| formula | symmetry | case | experiment | theory | remark | result |
|---|---|---|---|---|---|---|
| tetragonal Sr$_{2}$HfSnO$_{6}$ | P4/mcc | - | - | PBEsol | - | energy relative to the I4/m ordering 5.400 meV/atom; highest Gamma-point phonon wavenumber of the calculated cell 804.7 cm-1 |
| tetragonal yttrium tantalate (YTaO$_{4}$) | P$\bar{4}$m2 | - | YTaO4 (C2/c): optical gap 5.0 eV (single crystal, absorption edge from Tauc plots of polarized transmittance) | LDA | - | theoretical minimum direct band gap 2.730 eV |
| InGaAl2N4 | P-42m | +4.5% shear strain between [110] and [001] | - | r2SCAN+D3(BJ) | - | hole eff. mass (directional harmonic avg.) 0.543 m_0; E$_{strained}$ − E$_{unstrained}$ 10.55 meV/atom; shearing stress 6.410 GPa |
| TiCd2 | P63/mmc | on the lattice of TiZn2 | - | LAK | - | density of states within about 0.4 eV of the Fermi energy 0.441 states/eV per atom; spin polarisation near the Fermi level -15.28 %; largest single-site spin moment (m$_{max}$) 0.968 μB |
| cubic K$_{2}$AgTiF$_{6}$ | Fm$\bar{3}$m | - | - | PBEsol | doubtful: the cells may be in different spin or electronic states, so their differences needn't come from the stated change | formation energy from the elements -2.62 eV atom⁻¹ |
| rhombohedral Co$_{2}$Mn$_{3}$FeO$_{8}$ | R$\bar{3}$m | - | - | r²SCAN | - | largest single-site spin moment (m$_{max}$) 4.100 μB |
| orthorhombic PrHoNi$_{2}$P$_{4}$ | Immm | - | - | PBE | - | a-axis lattice constant 3.913 Å; b 7.809 Å; lattice constant c 18.03 Å |
| cubic ReCoCuPb | F$\bar{4}$3m | - | - | MACE-MPA-0 (machine-learned potential) | - | formation energy from the elements 0.78 eV atom⁻¹ |
| ε-dititanium nitride | - | +3% uniaxial strain along [100], other dimensions held | - | PBEsol | - | density of states within about 0.2 eV of the Fermi energy 0.507 states/eV per atom |
| rhombohedral CdHgAsI | R3m | -3% biaxial strain in the (0001) plane | - | PBE | - | theoretical bandgap energy 0.00 eV |
| trigonal HfZr$_{2}$S$_{6}$ | P$\bar{3}$m1 | +2.25% shear strain between [1-100] and [11-20] | - | optB88-vdW | - | theoretical bandgap energy 0.87 eV |
| tetragonal Mg$_{2}$Al$_{5}$ | I4/mmm | +2.4% uniaxial strain along [110] | - | PBEsol | - | mean transverse strain ε$_{trans}$ -0.565 % |
| orthorhombic YScAlN$_{3}$ | Amm2 | at 12 GPa | - | PBE | - | theoretical bandgap energy 0.30 eV |
| orthorhombic WMoO$_{6}$ | Cmcm | - | - | PBE | - | volume per atom 14.4 Å3/atom |
| cubic Ca$_{2}$PbZrO$_{6}$ | Fm$\bar{3}$m | on the lattice of Sr2PbZrO6 | - | HSE06@PBE | - | theoretical minimum direct band gap 4.331 eV |
| cubic tungsten trioxide (WO$_{3}$) | Pm$\bar{3}$m | +0.5% biaxial strain in the (001) plane | - | PBE | - | E$_{strained}$ − E$_{unstrained}$ 1.391 meV/atom; average in-plane stress (tensile positive) 3.189 GPa |
| high tridymite (silica) | - | - | volume 15.23 Å³/atom (diffraction) | PBEsol | - | volume per atom 17.1 Å3/atom |
| tetragonal In$_{5}$P$_{3}$As$_{2}$ | I$\bar{4}$m2 | - | - | LDA | - | lowest zone-center optical phonon frequency (negative if imaginary) 44.90 cm-1 |
| MoSnSe4 | P-6m2 | on the lattice of MoReSe4 | - | rev-vdW-DF2 | - | average distance from each atom to its closest neighbor 2.652 Å; mean Sn-site bond distance (CN = 6) 2.777 Å |
| Li2MgSi2O6 | R-3 | at 12 GPa | - | GLLB-SC | - | theoretical minimum direct band gap 10.62 eV |
| TiSnS4 | - | sheet | - | WC | - | density of states within about 0.2 eV of the Fermi energy 0.144 states/eV per atom |
| cubic Na$_{3}$AsSe$_{3}$ | P2$_{1}$3 | -2.4% biaxial strain in the (001) plane | - | PBEsol | - | theoretical minimum direct band gap 1.927 eV |
| hexagonal HfZr | P$\bar{6}$m2 | +2% biaxial strain in the (0001) plane | - | PBEsol | - | lowest zone-center optical phonon frequency (negative if imaginary) 84.90 cm-1 |
| tetragonal RbKHgO$_{2}$ | I4mm | +2.4% uniaxial strain along [001], other dimensions held | - | PBE | - | average distance from each atom to its closest neighbor 2.347 Å; shortest O nearest-neighbour distance 2.009 Å; longest O–X distance (X = first-shell neighbor) 2.012 Å |
| In4AlP3Sb2 | R3m | - | - | PET-OMat-S (machine-learned potential) | - | lowest zone-center optical phonon frequency (negative if imaginary) 26.95 cm-1 |
| hexagonal CeNiPdAl$_{3}$ | P6$_{3}$/mmc | - | - | PBEsol | - | volume per atom 16.7 Å3/atom |
| trigonal MoSSe | P3m1 | - | - | LDA | doubtful: it includes the strain energy of another functional's geometry | energy relative to the P$\bar{6}$m2 ordering -2.633 meV/atom |
| rhombohedral sodium yttrium fluoride (NaYF$_{4}$) | R$\bar{3}$m | - | - | PBE | doubtful | hole eff. mass (directional harmonic avg.) 2.185 m_0 |
| K2PO3F | Pnma | +2.4% uniaxial strain along [100], other dimensions held | - | PBEsol | - | E$_{strained}$ − E$_{unstrained}$ 0.742 meV/atom; uniaxial stress (tension positive) 0.844 GPa |
| beta-titanium trichloride | - | - | - | PBE+D3(BJ) | - | theoretical bandgap energy 0.00 eV |
| In2Al2S3Se | Pm | +1.5% biaxial strain in the (010) plane | - | GLLB-SC | - | hole eff. mass (directional harmonic avg.) 0.599 m_0 |
| TiMoAlC | P-3m1 | at 4 GPa | - | PBEsol | - | density of states within about 0.2 eV of the Fermi energy 0.302 states/eV per atom |